Computed values

Within evGW0@r2SCAN, InAu2AsS4 (space group P1) is found to have a theoretical smallest direct gap of 2.178 eV. Within r2SCAN, AgGa3As2Te2 (space group P-4m2) is found to have a theoretical smallest direct gap of 0.268 eV. Within LDA, Na2AgF3 (space group Immm) is found to have a theoretical smallest direct gap of 1.891 eV. Within B1WC, Rb2LiInF6 (space group Fm-3m) is found to have a theoretical smallest direct gap of 7.510 eV. Na2GaAlO4 (space group I-4) was studied in M06, where its theoretical smallest direct gap equals 6.240 eV. Within TASK, GaSe (space group P63/mmc) (on the lattice of GaS) is found to have a theoretical smallest direct gap of 3.148 eV. In experiments on unstrained GaSe (P63/mmc), the smallest direct gap is 1.97 eV (powder, diffuse reflectance). Within LDA, LaInO3 (space group P63/mmc) (+2.4% biaxial strain in the (0001) plane) is found to have a theoretical smallest direct gap of 2.388 eV. YHBrI (space group P63mc) (at 1 GPa) was studied in evGW@r2SCAN, where its theoretical smallest direct gap equals 5.498 eV. Within CAM-B3LYP, cubic InP (space group F-43m) (-1.5% biaxial strain in the (110) plane) is found to have a theoretical smallest direct gap of 3.817 eV. As measured, unstrained InP (zincblende, F-43m) has a band gap of 1.34 eV (298 K, direct). Within HSE06, Rb2LiGaF6 (space group Fm-3m) is found to have a theoretical smallest direct gap of 8.852 eV. Within r2SCAN, P2Se5 (space group Fdd2) is found to have a theoretical smallest direct gap of 1.714 eV. Within TM, Al6PAs5 (space group P-4m2) (at 2 GPa) is found to have a theoretical smallest direct gap of 1.377 eV.